Within LAK, Cd₂STe (space group R3m) is found to have a calculated VBM–CBM gap of 0.67 eV.
Within CHGNet 0.3.0 (machine-learned potential), FeAl (space group Pm-3m) is found to have a V/N of 11.8 A^3/atom. In experiments on it, the volume is 12.32 Å³/atom (diffraction).
A sheet of BP was studied in PBEsol, where its mean in-plane stiffness (2D Young's modulus) equals 135.8 N/m.
HgCdCl₂Br₂ (space group P2₁/m) (-0.8% uniaxial strain parallel to [010]) was studied in PBE+D3(BJ), where its strain energy per atom equals 0.210 meV per atom and its uniaxial normal stress (compression negative) equals -0.244 GPa.
V₂TiHfO₈ (space group P2) (+1.6% equibiaxial strain in (001)) was studied in MACE-MPA-0 (machine-learned potential), where its V/N equals 12.5 A^3/atom.
YNaAsBr (space group R3m) (external pressure of 4 GPa) was studied in r2SCAN, where its V/N equals 24.6 A^3/atom.
Within SevenNet-0 (machine-learned potential), HfWN2 (space group P-6m2) (-1.2% biaxial strain in the (0001) plane) is found to have a V/N of 10.2 A^3/atom.
Dy3Ni2Si2 (space group Pbcm) was studied in PBE, where its V/N equals 18.9 A^3/atom.
Within PBEsol, cubic perovskite AlYO₃ (space group Pm3̄m) is found to have an effective mass of electrons of 0.45 mₑ.
Within SevenNet-0 (machine-learned potential), Pt₃RuZr₄Si₄ (space group Pm) (remark: without LO-TO splitting) is found to have an ω_max(Γ) of 337 1/cm.
Within LDA, Ga₂InAs₂Sb (space group Imm2) ((001)-plane biaxial strain: +2%, cell clamped out of plane) is found to have a strain energy per atom of 8.421 meV per atom and an avg. in-plane stress (+ = tension) of 2.504 GPa.
B₂NP (space group P3m1) was studied in LDA, where its formation energy per atom equals -0.42 eV/atom.
Within PBEsol, Hf₂LaKO₆ (space group Amm2) is found to have a calculated lowest direct bandgap of 3.690 eV.
Within PBE, beta-MnAu (remark: not the ground state) is found to have a bulk modulus B of 117 GPa.
L12 PdFe₃ (space group Pm3̄m) (ferromagnetically ordered) was studied in PBEsol, where its magnetization M equals 2.09 μB/atom.
Within PBEsol, WSnO4 (space group P4/mmm) is found to have a calculated VBM–CBM gap of 0.00 eV. Experiment gives WSnO4 (β, P213) an optical gap of 2.91 eV (powder, microcubes).
Within PBE, NbRuSr₂O₆ (space group P4/mmm) (remark: doubtful) is found to have a spin polarisation near the Fermi level of -40.83 %.
Within r2SCAN, Fe₂Ta (space group Fd3̄m) (remark: doubtful) is found to have a V/N of 13.4 A^3/atom.
rock-salt CsCl (space group Fm-3m) was studied in PBEsol, where its calculated VBM–CBM gap equals 4.72 eV. As measured, CsCl (Pm-3m) has a band gap of 8.3 eV.
B₂AlP₂As (space group P3m1) (+1.2% uniaxial strain parallel to [0001]) was studied in PBE (remark: without LO-TO splitting), where its ω_max(Γ) equals 724 1/cm.
Within GFN1-xTB (tight binding), hexagonal diamond Si (space group P63/mmc) is found to have an elastic Debye temperature θD of 544.1 K. When Si (Fd-3m) is measured, the Debye temperature is 645 K (single crystal, 280 K).
Within PBE, V₃TaO₈ (space group Cmmm) (+1.6% equibiaxial strain in (100)) is found to have a maximum spin magnetic moment on a single atom of 1.329 Bohr magnetons.
Within PBE, In2SbP (space group P-4m2) (on the lattice of In2AsP) is found to have a lowest optical phonon frequency at Γ (imaginary shown as negative) of 28.42 1/cm.
2H-SiGe was studied in r2SCAN+rVV10, where its calculated lowest direct bandgap equals 0.793 eV.
Within PBEsol, CdMgTe₂ (space group P4̄m2) is found to have a V/N of 33.8 A^3/atom.
ScBiO3 (space group R3c) was studied in LDA (remark: doubtful: it includes the strain energy of another functional's geometry), where its formation energy per atom equals -2.82 eV/atom.
Within PW91, cubic perovskite TiPbO₃ (Pmmm prior to relaxation) is found to have a V/N of 12.4 A^3/atom. When TiPbO3 (P4mm) is measured, the volume is 12.63 Å³/atom (diffraction).
Within PBE, SnHf₂GeO₈ (space group Immm) (-0.8% equibiaxial strain in (001)) is found to have a harmonic average of the effective mass of holes over crystal directions of 1.737 mₑ, a strain energy per atom of 2.807 meV per atom and an avg. in-plane stress (+ = tension) of -4.651 GPa.
Within LDA, wurtzite AlSb (space group P6₃mc) is found to have a lowest optical phonon frequency at Γ (imaginary shown as negative) of 44.45 1/cm.
B2 AlRu (space group Pm3̄m) (+0.75% equibiaxial strain in (111)) was studied in PBEsol, where its average DOS within approximately ±0.2 eV of the Fermi level equals 0.790 states/eV per atom, its mean carrier speed at the Fermi energy equals 5.594 10⁵ m/s, its strain energy per atom equals 1.962 meV per atom and its avg. in-plane stress (+ = tension) equals 3.285 GPa.
cristobalite-type BAsO4 (space group I-4) (+1% uniaxial strain along [110]) was studied in PBE, where its average lateral strain equals -0.187 %.
Within SevenNet-0 (machine-learned potential), CoFeCr₂O₆ (space group R3) (+1% equibiaxial strain in (112̄0)) is found to have a V/N of 10.4 A^3/atom.